Calculated properties

| Formula | Space group | System | Method | Remark | Result | lab value |
|---|---|---|---|---|---|---|
| La₅FeAg₂ | - | thin (010)-oriented layer, film thickness ~12 Å, plane indexed on the ordered lattice, Ce replacing the outermost La atoms | DFT (LDA) | - | D(E) averaged from about 0.2 eV below to about 0.2 eV above EF 1.783 states/eV per atom | - |
| FrRb₂TaTe₄ | I4̄2m | - | HISS | - | electron band mass 0.78 m₀ | - |
| CaMg₅As₄ | P3̄m1 | In_Mg (site 1 of 3), 1 of 35 replaced | DFT-PBEsol | doubtful: the k-mesh, or the interpolation on it, may be too coarse | M_tot per cell 0.500 Bohr magnetons; maximum spin magnetic moment on a single atom 0.109 Bohr magnetons | - |
| Zr₆NO | R3̄ | neutral V_Zr, periodic cell with 32 atoms | DFT (r2SCAN) | - | mean radial shift ⟨Δr⟩ of the defect's first neighbours (negative if inward) 0.063 Å; maximum change in position of a host atom 0.093 Å | - |
| La₃Rh₂PtSn₃(101̄0) slab | P6̄2m | 19.4 Å thick | vdW-DF2 | doubtful: it includes the strain energy of another functional's geometry | surface energy per unit area 0.8 J m⁻² | - |
| ScPt₂Si | Cmcm | - | DFT-PBEsol | - | E_f -1.2 eV/atom | - |
| CdGaNO | Pca2₁ | - | optB86b-vdW | - | calculated minimum direct energy gap 0.581 eV | - |
| Nb₈Pt | - | thin (110)-oriented layer, ~14 Å thick, outermost Nb replaced by Ta | vdW-DF-cx | - | work function Φ 4.5 eV | - |
| CdHgZn₂Te₄(010) slab | Cm | 11.1 Å thick | mBEEF | doubtful: it includes the strain energy of another functional's geometry | surface energy per unit area 0.2 J m⁻² | - |
| PdSn₂ | Fm3̄m | - | DFT (LDA) | - | atomic volume 22 Å³/atom | PdSn2 (I41/acd): volume = 21.37 Å³/atom (diffraction) |
| ZrCuGa | P6̄m2 | Hf_Zr (site 1 of 2), 1 of 12 replaced | BEEF-vdW | - | substitutional energy 0.2 eV | - |
| CuNi5Ag6Al4 | Fmm2 | - | EAM (force field) | - | transverse acoustic velocity vT in polycrystalline form 2.065 km s⁻¹; Debye characteristic temperature from elastic data 280.1 K | - |
| Sc5As3 | P63/mcm | neutral Sc vacancy (15-fold site), 48-atom cell | DFT (LDA) | - | D(E) averaged from about 0.4 eV below to about 0.4 eV above EF 0.813 states/eV per atom | - |
| V₃Mo₂Rh | P4/mmm | - | DFT (r2SCAN) | - | cell parameter a 3.045 Å; lattice parameter c 9.113 Å | - |
| Al₂Se₅ | Cc | - | r²SCAN+D3(BJ) | - | mh* (harmonic average over directions) 0.993 m₀ | - |
| lanarkite-type Pb₂MoO₅ | - | W_Mo, 16.7% W-doped | hybrid DFT (HSE06) | - | cell parameter a 14.33 Å; unit-cell parameter b 5.865 Å; lattice parameter c 7.456 Å; average nearest-neighbor distance at the 4-coordinate dopant site 1.773 Å; volume change per atom 0.072 % | - |
| filled skutterudite YFe₄P₁₂ | - | - | DFT (r2SCAN) | - | D(E) averaged from about 0.4 eV below to about 0.4 eV above EF 0.524 states/eV per atom | - |
| LaSnSe(100) slab | I4/mmm | 4.2 Å thick | DFT (r2SCAN) | - | mean nearest-neighbour (NN) spacing 2.906 Å; vertical distance between the film's topmost and bottommost nuclei 5.059 Å; smallest interatomic separation 2.879 Å | - |
| wurtzite HgTe | P6₃mc | - | DFT (r2SCAN) | - | G_VRH 13.28 GPa; Hill-averaged Young's modulus 35.81 GPa; C11 58.09 GPa; C12 33.51 GPa; C13 25.19 GPa; C33 70.76 GPa | HgTe (F-43m): shear modulus = 14.7 GPa, Young's modulus = 39.4 GPa (290 K, Hill average from single-crystal stiffnesses) |
| orthorhombic-I HfO2 | Pbca | - | PET-OMAD-S (machine-learned potential) | - | atomic volume 11 Å³/atom | volume = 11.04 Å³/atom (diffraction) |
| rock-salt ZrN | - | - | mBEEF | - | D(E) averaged from about 0.4 eV below to about 0.4 eV above EF 0.322 states/eV per atom | - |
| Pd₂NiAu(110) slab | P4/mmm | 3.9 Å thick | r²SCAN+rVV10 | doubtful: the run may have ended in a false, metastable or unconverged electronic or spin state | net magnetization 0.4 μB/atom | - |
| Cu6V2S4Te3Se | Cm | - | PET-MAD-S 1.6 (machine-learned potential) | - | B0 42 GPa | - |
| CsGaBiH(112̄0) slab | P3m1 | 11.3 Å thick | DFT (LDA) | - | calculated minimum direct energy gap 1.150 eV | - |